Formula; Space group; Case; observed; Theory; Remark; Result
V6IrAl; Pm-3; -; -; WC; -; N(E) within ~0.4 eV of EF 1.005 states/eV per atom
scheelite-type SrMoO4; I41/a; Na substituting for Sr, 1 in 8; -; PBEsol; doubtful: the moment doesn't fit the electron count, so bands are partly filled on this k-mesh; "total spin magnetic moment of the cell 0.562 μB; highest spin moment of any atom 0.032 μB"
monoclinic SrSb₂; P2₁/m; -; -; HSE06; -; theoretical band gap 0.00 eV
orthorhombic MoPt₂Ge₃; Pmc2₁; V_Pt⁰ defect (10-fold site), 24-atom cell; -; PBEsol; -; N(E) within ~0.4 eV of EF 0.303 states/eV per atom
monoclinic Al₂S₂Se; C2/m; two-dimensional structure, 1 layer; -; HSE06+D3; -; cleaving energy 0.26 J m⁻²
monoclinic HfTeSe₄; C2/m; V_Se⁰ defect (next to 2 Hf and 1 Te), 36-atom cell; -; HSE06+D3(BJ); -; "theoretical widest band gap in the vicinity of the Fermi level 1.114 eV; theoretical HOMO-LUMO gap 1.114 eV"
rhombohedral BaGdO₂; R3̄m; -; -; SevenNet-l3i5 (machine-learned potential); -; volume 18.4 Å^3/atom
orthorhombic La₆ZnGa₅; Immm; (001) surface plane, 7.9 Å film; -; PBEsol; -; "average distance from each atom to its closest neighbor 3.162 Å; separation of the film's two opposite outermost atomic planes 5.448 Å; minimum interatomic distance 3.147 Å"
orthorhombic ScAg₂Zn; Cmcm; (001) surface plane, 4.6 Å film; -; PBEsol; -; work function φ 4.08 eV
monoclinic IrCo₇Ni₂; C2/m; -; -; MACE-MPA-0 (machine-learned potential); -; lowest zone-center optical phonon frequency (negative if imaginary) 88.87 cm⁻¹
In4AlP3Sb2; Imm2; -; -; HSE06; -; volume 27.9 Å^3/atom
VPt8; I4/mmm; Ge substituting for Pt (next to 10 Pt and 2 V), 1 in 24; -; HSE06; -; N(E) within ~0.4 eV of EF 0.666 states/eV per atom
orthorhombic ScPtGe; Pnma; Scᵢ⁰ defect, 24-atom cell, from the pure elements; -; PET-OMAD-S (machine-learned potential); doubtful: the cell, or its vacuum, may be too small for this result; E_form 1.97 eV
rhombohedral IrAlF₆; R3̄; -; -; PBEsol; without LO-TO splitting; maximum zone-center phonon frequency (no LO-TO splitting) 658 cm⁻¹
rhombohedral RbSnCl₃; R3̄; Sn_Cl⁰ defect, 30-atom cell, from the pure elements; -; r2SCAN+D3(BJ)-ATM; doubtful: it includes the strain energy of another functional's geometry; E_form 4.58 eV
Mg3ZnO4; C2/c; -; -; DD-RSH-CAM; -; "theoretical widest band gap in the vicinity of the Fermi level 7.132 eV; theoretical HOMO-LUMO gap 7.132 eV"
CsBr3; R-3m; -; CsBr3 (Pnma): formation enthalpy -432.6 kJ/mol, or -1.121 eV/atom (298.15 K, National Bureau of Standards evaluation of measurements); LDA; doubtful: it includes the strain energy of another functional's geometry; E_form -1.31 eV per atom
monoclinic In₂Ga₄Te₃S₃; Cm; two-dimensional structure, 1 layer; -; r2SCAN+D3(BJ)-ATM; -; harmonic mean of the directional hole effective masses 0.277 m_e
orthorhombic BaSbO₂Cl; Cmcm; (100) surface plane, 8.7 Å film; -; r2SCAN+D3(BJ); -; IP 5.94 eV
MgGa; P-6m2; (11-20) surface, 9.5 Å film; -; vdW-DF2; doubtful; N(E) within ~0.2 eV of EF 0.443 states/eV per atom
Ba2ScO4; I4/mmm; (001) surface, 19.8 Å film; -; LDA; -; work function φ 4.50 eV
rhombohedral SrPdF₆; R3̄; V_Pd⁰ defect, 32-atom cell; -; r2SCAN; -; "total spin magnetic moment of the cell 4 μB; highest spin moment of any atom 0.656 μB"
Y9Al3S2O; P-3m1; -; -; SevenNet-0 (machine-learned potential); doubtful: the cell and its end members may not have kept one structure; mixing enthalpy with respect to Pm3̄m Y₃AlO and Pm3̄m Y₃AlS -6.258 meV atom⁻¹
Sc2Pd5Al; Pbam; La substituting for Sc, 1 in 8; -; r2SCAN; -; N(E) within ~0.4 eV of EF 0.482 states/eV per atom
Cs2Y2S3Te; P3m1; neutral Cs interstitial, 32-atom cell, from the pure elements; -; MACE-MPA-0 (machine-learned potential); -; E_form 2.87 eV
beta-Nb2C; P-31m; Na substituting for Nb, 1 in 18; -; PBEsol; -; N(E) within ~0.4 eV of EF 0.534 states/eV per atom
La2Hf3O9; I23; V substituting for Hf, 1 in 6; -; PBEsol; -; "theoretical widest band gap in the vicinity of the Fermi level 2.213 eV; theoretical HOMO-LUMO gap 0.129 eV"
rhombohedral IrRh₄; R3̄m; (101̄1) surface plane, 6.9 Å film; -; HSE06; -; theoretical band gap 0.00 eV
rhombohedral ScIr₂Ga₄; R3̄m; -; -; PET-MAD-S 1.6 (machine-learned potential); -; volume 16.2 Å^3/atom
trigonal SrYPt₂P₂; P3̄m1; (112̄0) surface plane, 8.2 Å film; -; LDA; -; N(E) within ~0.2 eV of EF 0.640 states/eV per atom
monoclinic Tl₅BiSe₄; C2/m; (010) surface plane, 8.6 Å film; -; PBEsol; -; E_vac − E_CBM 3.65 eV
hexagonal Sc₂NbB₆; P6/mmm; C_B defect, 5.56% C; -; WC; -; N(E) within ~0.4 eV of EF 0.154 states/eV per atom